First-principles data

ordered In0.25Ga0.75Se (P3m1), -1% (0001) biaxial strain
functional: PBEsol+D3
volume: 24.3 Å³/atom

zinc germanium arsenide (R3m)
functional: PBE+D3(BJ)
volume: 23.0 Å³/atom
measured: ZnGeAs2 (I-42d): volume 22.40 Å³/atom (diffraction)

zirconium germanate (Cmmm)
functional: DFT-PBEsol
remark: without LO-TO splitting
top optical phonon: 781 cm-1
measured: ZrGeO4 (I41/a): highest zone-centre phonon 802 cm⁻¹ (powder, Raman spectroscopy)

In4GaAlSb6 (Cm)
functional: PET-MAD-S 1.6 (machine-learned potential)
lowest optical phonon at the zone centre (negative if imaginary): 38.32 cm⁻¹

ordered RuGe0.5Si0.5 (Pmn21), +0.5% (001) biaxial strain
functional: MACE-MPA-0 (machine-learned potential)
energy relative to the unstrained cell: 0.680 meV/atom
mean in-plane stress, positive in tension: 1.523 GPa

KVSe2 (R3m)
functional: DFT (LDA)
calculated band gap: 0.00 eV

ordered W0.75Mo0.25SSe (Pmm2), -2% (010) biaxial strain
functional: HSE06@PBE
calculated band gap: 1.34 eV

Au3CuSn4 (P2/m)
functional: PET-OMat-S (machine-learned potential)
remark: without LO-TO splitting
top optical phonon: 182 cm-1